[PET-OMat-S (machine-learned potential)] hexagonal Hf2InN (space group P63/mmc): volume per atom = 17 Å^3/atom
[r2SCAN+rVV10] orthorhombic Ni2AgIn3 (space group Cmmm): volume per atom = 18 Å^3/atom
[PET-MAD-S 1.6 (machine-learned potential)] tetragonal ordered K0.5Na0.5MgBi (space group P4mm): volume per atom = 31 Å^3/atom
[HSE06] hexagonal aluminum diboride (space group P6/mmm), +0.5% uniaxial strain parallel to [0001]: volume per atom = 8 Å^3/atom
[PBEsol] SrO2 (space group Immm): volume per atom = 15 Å^3/atom [measured: SrO2 (I4/mmm): volume 13.76 Å³/atom (diffraction)]
[r2SCAN] tetragonal Ag2HgGeTe4 (space group I-4), +1.5% (001) biaxial strain: volume per atom = 33 Å^3/atom
[SG4] cubic Sn7Pb (space group P-43m): volume per atom = 36 Å^3/atom
[SevenNet-0 (machine-learned potential)] chalcopyrite silver indium selenide: volume per atom = 29 Å^3/atom [measured: volume 27.00 Å³/atom (diffraction)]
[r2SCAN] Al3GaPNAs2 (space group Amm2): volume per atom = 19 Å^3/atom
[r2SCAN+D3(BJ)] hexagonal CsNaTe (space group P-6m2): volume per atom = 42 Å^3/atom
[LDA] orthorhombic Na3HF2 (space group Immm), -1.6% uniaxial strain parallel to [001]: volume per atom = 12 Å^3/atom
[PBEsol] rhombohedral In2Ga2N3Sb (space group R3m), pressurized to 16 GPa: volume per atom = 15 Å^3/atom
[SOGGA] orthorhombic Ge7C (space group Amm2), +0.8% (001) biaxial strain: volume per atom = 20 Å^3/atom
[MS0] rhombohedral LaNiO3 (space group R-3c) (remark: doubtful): volume per atom = 11 Å^3/atom [measured: volume 11.25 Å³/atom (diffraction)]
[r2SCAN+D3(BJ)] monoclinic Sn3S2Se4 (space group Cm), +1% (001) biaxial strain: volume per atom = 26 Å^3/atom
[r2SCAN] tetragonal ordered MgS0.5Se0.5 (space group P-4m2): volume per atom = 24 Å^3/atom
[PET-OMat-S (machine-learned potential)] cubic TiMnCoSn (space group F-43m), -1.5% (001) biaxial strain: volume per atom = 14 Å^3/atom
[LDA] tetragonal Ru2PdSi2 (space group P4/mbm): volume per atom = 13 Å^3/atom
[HSE06] W2MoGeC4 (space group P3m1), +1% biaxial strain in the (11-20) plane: volume per atom = 13 Å^3/atom
[PET-MAD-S 1.6 (machine-learned potential)] rhombohedral Zr4CN3 (space group R-3m), pressurized to 3 GPa: volume per atom = 12 Å^3/atom
[r2SCAN+rVV10] rhombohedral Ta2Ni3Rh (space group R-3m): volume per atom = 13 Å^3/atom
[PBEsol] rhombohedral AlB3N3As (space group R3m): volume per atom = 9 Å^3/atom
[r2SCAN+SOC] monoclinic Ca2La4CoNi3 (space group Cm), +2% (001) biaxial strain: volume per atom = 27 Å^3/atom
[N12] cubic ZrPtNi4 (space group F-43m): volume per atom = 13 Å^3/atom